DFT results

With GFN1-xTB (tight binding), we obtain for Ga3Al2P3As2 in R3m a volume of 22.4 Å^3/atom.

With DFT-PBEsol, we obtain for CuAu-ordered GaAs0.5Sb0.5 in #115 (remark: doubtful) a density of 5.417 g cm⁻³.

With DFT-PBE, we obtain for VTiW2O8 in #47 (biaxial ε_∥ = -1.5%, (001) plane) (remark: doubtful) a longest Ti bond length in the first coordination shell of 2.004 Å and an ε_⊥ (normal to the (001) plane) of 0.568 %.

With DFT-PBEsol, we obtain for hcp Ni a volume of 10.4 Å^3/atom. As measured, Ni (Fm-3m) has a volume of 10.94 Å³/atom (293 K, diffraction).

With PBE0@PBE, we obtain for a sheet of Pb2SSe (+0.75% biaxial strain in its plane) (remark: doubtful) a VBM depth below vacuum of 5.01 eV.

With revPBE, we obtain for TaInAg2O5 in #99 a density of electronic states g(E) within roughly 0.2 eV on either side of the Fermi level of 0.035 states/eV per atom.

With DFT-PBE, we obtain for B2 MnNi (biaxial ε_∥ = +2%, (001) plane) a volume of 12.6 Å^3/atom. In the lab, unstrained MnNi (Pm-3m) shows a volume of 13.23 Å³/atom (diffraction).

With DFT-PBEsol, we obtain for TiGeO4 in #65 a formation energy per atom of -2.46 eV per atom.